Simulation summary

Crystal  Space group  expt.  Functional  Volume [Å3/atom]
yttrium zinc indium phosphide (YZnIn6P8)  F-43m, no. 216  -  DFT (r2SCAN)  25.7
Zr-Cu-Zn compound ZrCu2Zn  Fm-3m, no. 225  volume 14.75 Å³/atom (diffraction)  DFT-PBEsol  14.3
Cu-Au-Sn compound CuAuSn  Pnma, no. 62  -  DFT (r2SCAN)  18.4
LiNi2VO4  Cmmm  -  r2SCAN+U  9.1
Cr3Si-type Mo3Al  -  -  DFT (r2SCAN)  15.1
lanthanum rhodium aluminum silicide (LaRhAlSi)  Cmcm, no. 63  -  DFT (r2SCAN)  20.0
Cd2SeBr2  I-4m2, no. 119  -  HSE06+D3  30.4
Ba2AuN  P-3m1  -  r2SCAN+rVV10  27.3
potassium barium phosphide (K4BaP2)  R-3m, no. 166  -  DFT (r2SCAN)  33.1
defect chalcopyrite CdAl2Se4  I-4  volume 25.20 Å³/atom (diffraction)  DFT (r2SCAN)  26.1
LaTc2Si2  I4/mmm  -  DFT-PBE  18.4
sodium lithium gallium telluride (Na2LiGa3Te6)  I4/mcm, no. 140  -  r2SCAN+rVV10  27.7